Computed values

Within DFT (PBEsol), tetragonal yttrium palladium rhodium germanide YPdRhGe2 (space group I-4m2) (remark: without LO-TO splitting) is found to have a highest optical phonon frequency at Γ of 275 1/cm.
La4Sc (space group R-3m) was studied in DFT (PBEsol) (remark: without LO-TO splitting), where its highest optical phonon frequency at Γ equals 150 1/cm.
tetragonal Sc4Zr intermetallic (space group I4/m) was studied in DFT (PBEsol) (remark: without LO-TO splitting), where its highest optical phonon frequency at Γ equals 215 1/cm.
Pb3ZnSTe3 (space group R3m) was studied in PET-OMAD-S (machine-learned potential) (remark: without LO-TO splitting), where its highest optical phonon frequency at Γ equals 319 1/cm.
Within rVV10, monoclinic ordered Hf0.5Zr0.5Br4 (space group P2) (remark: without LO-TO splitting) is found to have a highest optical phonon frequency at Γ of 270 1/cm.
ZnO (space group F-43m) (+4.5% uniaxial strain along [001]) was studied in DFT (PBEsol) (remark: without LO-TO splitting), where its highest optical phonon frequency at Γ equals 403 1/cm. Experiment gives ZnO (P63mc) a highest zone-centre phonon of 552 cm⁻¹ (the silent B1 mode, at 10 K, by inelastic neutron scattering, on a single crystal).
Within DFT (r2SCAN), CdHg3S4 (space group R3m) (at 0.5 GPa) (remark: without LO-TO splitting) is found to have a highest optical phonon frequency at Γ of 292 1/cm.
BiMoN3 (space group Cmcm) was studied in HISS (remark: without LO-TO splitting), where its highest optical phonon frequency at Γ equals 977 1/cm.